Simulation summary

| Crystal | Symmetry | System | Method | Result | experimental value |
|---|---|---|---|---|---|
| TiInSeS | R3m | - | r2SCAN | ρλ perpendicular to the c-axis 13.37 10⁻¹⁶ Ω m²; c-axis resistivity scaling figure of merit (ρ_0λ) 81.59 10⁻¹⁶ Ω m² | - |
| Zr4HfRu | P4/mmm | - | PBEsol | ρλ perpendicular to the c-axis 7.678 10⁻¹⁶ Ω m²; c-axis resistivity scaling figure of merit (ρ_0λ) 31.81 10⁻¹⁶ Ω m²; Poisson's ratio (Voigt–Reuss–Hill average) 0.307; isotropic aggregate V_P 4.648 km s⁻¹; transverse acoustic velocity v_T in polycrystalline form 2.453 km s⁻¹; Θ_D (elastic) 299.5 K | - |
| LuAgZn2 | R-3m | keeping the LaAgZn2 lattice | r2SCAN | ρλ perpendicular to the c-axis 8.945 10⁻¹⁶ Ω m²; c-axis resistivity scaling figure of merit (ρ_0λ) 13.15 10⁻¹⁶ Ω m² | - |
| YZrB4 | P6/mmm | superlattice, 1/1 stacking | PBEsol | ρλ perpendicular to the c-axis 11.64 10⁻¹⁶ Ω m²; c-axis resistivity scaling figure of merit (ρ_0λ) 15.35 10⁻¹⁶ Ω m²; Poisson's ratio (Voigt–Reuss–Hill average) 0.133; isotropic aggregate V_P 9.170 km s⁻¹; transverse acoustic velocity v_T in polycrystalline form 5.966 km s⁻¹; Θ_D (elastic) 878.9 K | - |
| MoPt | P-6m2 | - | r2SCAN | ρλ perpendicular to the c-axis 6.455 10⁻¹⁶ Ω m²; c-axis resistivity scaling figure of merit (ρ_0λ) 6.562 10⁻¹⁶ Ω m² | - |
| MoCuNi2 | I4/mmm | keeping the MoPtNi2 lattice | PBEsol | ρλ perpendicular to the c-axis 9.029 10⁻¹⁶ Ω m²; c-axis resistivity scaling figure of merit (ρ_0λ) 13.97 10⁻¹⁶ Ω m² | - |
| BaAgGe | P-6m2 | - | r2SCAN | ρλ perpendicular to the c-axis 12.98 10⁻¹⁶ Ω m²; c-axis resistivity scaling figure of merit (ρ_0λ) 51.90 10⁻¹⁶ Ω m² | - |
| ScPtPdZn | I-4m2 | - | r2SCAN | ρλ perpendicular to the c-axis 30.30 10⁻¹⁶ Ω m²; c-axis resistivity scaling figure of merit (ρ_0λ) 6.516 10⁻¹⁶ Ω m² | - |
| MgIrZn | I4mm | - | r2SCAN | ρλ perpendicular to the c-axis 16.20 10⁻¹⁶ Ω m²; c-axis resistivity scaling figure of merit (ρ_0λ) 11.73 10⁻¹⁶ Ω m² | - |
| TiSn2 | I4/mmm | - | PBEsol | ρλ perpendicular to the c-axis 9.032 10⁻¹⁶ Ω m²; c-axis resistivity scaling figure of merit (ρ_0λ) 10.18 10⁻¹⁶ Ω m² | - |
| Ru2Ni | P-3m1 | +1.6% biaxial strain in the (0001) plane | r2SCAN | ρλ perpendicular to the c-axis 3.964 10⁻¹⁶ Ω m²; c-axis resistivity scaling figure of merit (ρ_0λ) 6.040 10⁻¹⁶ Ω m²; avg. in-plane stress (+ = tension) 9.486 GPa | - |
| VNiGa2 | P4/mmm | - | r2SCAN | ρλ perpendicular to the c-axis 12.76 10⁻¹⁶ Ω m²; c-axis resistivity scaling figure of merit (ρ_0λ) 10.92 10⁻¹⁶ Ω m² | - |
| Cu | Fm-3m | -2% uniaxial strain along [001] | r2SCAN | ρλ perpendicular to the c-axis 6.524 10⁻¹⁶ Ω m²; c-axis resistivity scaling figure of merit (ρ_0λ) 6.615 10⁻¹⁶ Ω m²; strain energy 0.517 meV per atom; uniaxial tensile stress (negative in compression) -1.062 GPa | - |
| TaRh | P4/mmm | - | r2SCAN | ρλ perpendicular to the c-axis 6.373 10⁻¹⁶ Ω m²; c-axis resistivity scaling figure of merit (ρ_0λ) 6.246 10⁻¹⁶ Ω m² | - |
| TaPd | P4/mmm | - | optB88-vdW | ρλ perpendicular to the c-axis 7.006 10⁻¹⁶ Ω m²; c-axis resistivity scaling figure of merit (ρ_0λ) 7.885 10⁻¹⁶ Ω m² | - |
| SrSi2 | P63/mmc | - | PBEsol | ρλ perpendicular to the c-axis 13.81 10⁻¹⁶ Ω m²; c-axis resistivity scaling figure of merit (ρ_0λ) 26.84 10⁻¹⁶ Ω m²; Poisson's ratio (Voigt–Reuss–Hill average) 0.300; isotropic aggregate V_P 5.159 km s⁻¹; transverse acoustic velocity v_T in polycrystalline form 2.758 km s⁻¹; Θ_D (elastic) 326.2 K | SrSi2 (P4332): Debye temperature 380 K (polycrystal, from elastic constants, quoted from Hashimoto et al.) |
| BaMg2PtSi | I4mm | - | PBEsol | ρλ perpendicular to the c-axis 26.87 10⁻¹⁶ Ω m²; c-axis resistivity scaling figure of merit (ρ_0λ) 14.01 10⁻¹⁶ Ω m²; Poisson's ratio (Voigt–Reuss–Hill average) 0.312; isotropic aggregate V_P 3.965 km s⁻¹; transverse acoustic velocity v_T in polycrystalline form 2.072 km s⁻¹; Θ_D (elastic) 243.2 K | - |
| LaScS2 | R-3m | on the lattice of LaYS2 | SOGGA | ρλ perpendicular to the c-axis 14.78 10⁻¹⁶ Ω m²; c-axis resistivity scaling figure of merit (ρ_0λ) 11.35 10⁻¹⁶ Ω m² | - |
| CaMgSi | P63mc | - | PBEsol | ρλ perpendicular to the c-axis 94.28 10⁻¹⁶ Ω m²; c-axis resistivity scaling figure of merit (ρ_0λ) 116.4 10⁻¹⁶ Ω m²; Poisson's ratio (Voigt–Reuss–Hill average) 0.180; isotropic aggregate V_P 6.623 km s⁻¹; transverse acoustic velocity v_T in polycrystalline form 4.139 km s⁻¹; Θ_D (elastic) 483.2 K | - |
| Cd3Zr | P4/mmm | - | r2SCAN | ρλ perpendicular to the c-axis 10.91 10⁻¹⁶ Ω m² | - |
| NiAs-type TiAs | - | - | PBEsol | ρλ perpendicular to the c-axis 17.25 10⁻¹⁶ Ω m²; c-axis resistivity scaling figure of merit (ρ_0λ) 8.920 10⁻¹⁶ Ω m² | - |
| Mo2Ru3Al | P4/mmm | - | PBEsol | ρλ perpendicular to the c-axis 5.117 10⁻¹⁶ Ω m²; c-axis resistivity scaling figure of merit (ρ_0λ) 11.97 10⁻¹⁶ Ω m²; Poisson's ratio (Voigt–Reuss–Hill average) 0.314; isotropic aggregate V_P 6.414 km s⁻¹; transverse acoustic velocity v_T in polycrystalline form 3.339 km s⁻¹; Θ_D (elastic) 461.7 K | - |
| Zr2MoRh | P4/mmm | - | r2SCAN | ρλ perpendicular to the c-axis 9.946 10⁻¹⁶ Ω m²; c-axis resistivity scaling figure of merit (ρ_0λ) 12.77 10⁻¹⁶ Ω m² | - |
| Pd2ZnAl | P4/mmm | keeping the Pd2AuAl lattice | r2SCAN | ρλ perpendicular to the c-axis 10.76 10⁻¹⁶ Ω m²; c-axis resistivity scaling figure of merit (ρ_0λ) 8.080 10⁻¹⁶ Ω m² | - |